formula, space group, system, expt., theory, remark, high-frequency dielectric constant ε_∞
Li2TiGeO5, P4/nmm, -, -, r2SCAN0, -, 3.19
triclinic Ag2Mo2O7, -, -, -, revPBE, it relaxed far from the starting structure, 2.59
RbCoF3, Pm-3m, at the r2SCAN+U geometry, electronic permittivity 2.18 (infrared reflectivity fit), r2SCAN+U with independent particles and HSE06's gap, -, 2.37
8H hexagonal perovskite LiBa4Ta3O12, -, -, -, GGA-PBEsol, -, 4.78